DFT results

HSE06+D3 gives CsTlO2 in I-42d a magnetic moment of 0.0 μB/atom.

DFT (r2SCAN) gives orthorhombic Na5Mn6Sb4As2 in Cmm2 an energy gain of the most stable altermagnetic configuration over the lowest non-altermagnetic one of 0.2 meV per magnetic atom, an avg. altermagnetic splitting ΔE_avg of 0.064 eV, a largest altermagnetic splitting between spin-up and spin-down bands of 0.29 eV and a current spin polarization P (maximized over direction) of 36 %.

DFT (PBE) gives tetragonal Li2(N3)Cl in P4_2/mmc a shear modulus G of 6.7 GPa and a Young's modulus of elasticity of 19 GPa.

DFT (r2SCAN) gives orthorhombic Ca2HgO3 (calcium mercury oxide) in Amm2 a cell volume per atom of 15 Å3/atom.

r2SCAN+U gives tetragonal manganese(II) chromate (MnCrO4) in I4_1/a a formation energy of -1.9 eV per atom.

DFT (r2SCAN) predicts that AlV2O4 in Fd-3m has a max. atomic moment of 1.77 μ_B and a magnitude of the spin polarization at the Fermi level of 0.0 %.

DFT (r2SCAN) gives Eu2NiCuAs2 in Imm2 a shear modulus G of 43 GPa and a Young's modulus of elasticity of 109 GPa.

DD-r2SCANH with spin-orbit coupling predicts that trigonal K2PtAs2Se6 in P-3 has a DD-r²SCANH direct–fundamental gap difference Eg,dir − Eg of 0.43 eV.

DFT (r2SCAN) predicts that Na2Ti2TeO8 in C2/m has a formation energy of -2.4 eV per atom.

r2SCAN+rVV10 gives orthorhombic BaGdTe2I in Pnma a max. atomic moment of 7.02 μ_B, a spontaneous magnetization of 0.00 T and an E(lowest non-FM order) − E(FM) of -2 meV per magnetic atom.

r2SCANh gives cubic TlBa2TaO6 (thallium barium tantalum oxide) in Fm-3m a magnetic moment of 0.0 μB/atom.

r2SCAN+U gives monoclinic Lu2Cr2O7 (lutetium chromium oxide) in C2/m a magnetic moment of 0.0 μB/atom.

r2SCAN with spin-orbit coupling in second variation predicts that MnReCl6 in R3 has an orbital moment mL of the most magnetic atom calculated with r²SCAN of 0.005 μ_B.

DFT (PBE) predicts that tetragonal intermetallic Ta2Au in I4/mmm has a cell volume per atom of 18 Å3/atom.

r2SCAN+U predicts that monoclinic Ni2FeO3(OH) in Pm has a magnetic moment of 0.1 μB/atom.

r2SCAN+U predicts that double perovskite Ba2FeWO6 in Fm-3m has a cell volume per atom of 14 Å3/atom. Experiment gives it a volume of 13.46 Å³/atom (diffraction).